Simulation summary

GW (G₀W₀@PBEsol) predicts that 1T-TiTe2 in P-3m1 has a density of states within about 0.2 eV of the Fermi level of 0.350 states/eV per atom and a mean Fermi velocity of 4.128 10⁵ m/s. r²SCAN-L predicts that tetragonal Ti₂Zr₃Mg in P4/mmm has a density of states within about 0.2 eV of the Fermi level of 1.128 states/eV per atom. TM predicts that tetragonal MoO₂ has a density of states within about 0.2 eV of the Fermi level of 0.232 states/eV per atom, a spin polarisation near the Fermi level of 92.91 % and a largest spin moment on one atom of 1.806 μB. HISS predicts that trigonal Sn₂Ir₂Cd in P-3m1 has a density of states within about 0.2 eV of the Fermi level of 0.287 states/eV per atom, a shear modulus (Hill average) of 60.79 GPa, a Young's modulus (Hill average) of 162.0 GPa, an elastic constant C11 of 227.7 GPa, an elastic constant C12 of 116.1 GPa and an elastic constant C13 of 122.5 GPa. PBEsol predicts that tetragonal ordered Hf₁.₅Ti₀.₅Pd in P4mm (under biaxial strain of -2.4% in the (001) plane) has a density of states within about 0.2 eV of the Fermi level of 0.724 states/eV per atom and a mean in-plane stress, positive in tension of -2.470 GPa. LDA gives tetragonal CuHfSc₂ in P4/mmm a density of states within about 0.2 eV of the Fermi level of 1.081 states/eV per atom and a mean Fermi velocity of 2.678 10⁵ m/s. r²SCAN+SOC predicts that LaAg2Al2 in I4/mmm (-1.5% biaxial strain in the (110) plane) has a density of states within about 0.2 eV of the Fermi level of 0.531 states/eV per atom, an energy relative to the unstrained cell of 3.342 meV/atom and a mean in-plane stress, positive in tension of -1.711 GPa. WC gives tetragonal Al₂InRe in I4/mmm a density of states within about 0.2 eV of the Fermi level of 0.463 states/eV per atom and a mean Fermi velocity of 3.753 10⁵ m/s. r²SCAN predicts that tetragonal GaSr₂Ba in P4mm has a density of states within about 0.2 eV of the Fermi level of 0.750 states/eV per atom, a mean Fermi velocity of 3.287 10⁵ m/s, a Drude plasma energy (mean over directions) of 2.616 eV, a Drude plasma energy (in the basal plane) of 2.759 eV, a Drude plasma energy (along c) of 2.303 eV and a resistivity times mean free path, ρλ (mean over directions) of 31.79 10⁻¹⁶ Ω m². LDA predicts that AlMn₂B₂ MAB phase in Cmmm has a density of states within about 0.2 eV of the Fermi level of 0.627 states/eV per atom, a spin polarisation near the Fermi level of 21.04 % and a largest spin moment on one atom of 0.344 μB. In the lab, it shows an ordered moment of 0.71 μB (for Mn, 1.6 K, neutron powder diffraction). r²SCAN+SOC predicts that Cu5In in C2/m (-1.5% biaxial strain in the (001) plane) has a density of states within about 0.2 eV of the Fermi level of 0.296 states/eV per atom. r²SCAN gives tetragonal RuMoTaW in P4mm a density of states within about 0.2 eV of the Fermi level of 0.644 states/eV per atom, a mean Fermi velocity of 3.722 10⁵ m/s, a Drude plasma energy (mean over directions) of 4.021 eV, a Drude plasma energy (in the basal plane) of 4.238 eV, a Drude plasma energy (along c) of 3.546 eV and a resistivity times mean free path, ρλ (mean over directions) of 14.47 10⁻¹⁶ Ω m².